DFT results

crystal  space group  observed  method  atomic volume [Å^3/atom]
tricalcium tungstate (Ca3WO6)  R3, No. 146  Ca3WO6 (P21/c): volume 12.91 Å³/atom (diffraction)  DFT-PBEsol  13.2
calcium carbide (CaC2)  Immm, No. 71  CaC2 (P-1): volume 16.32 Å³/atom (diffraction)  DFT-PBE  10.7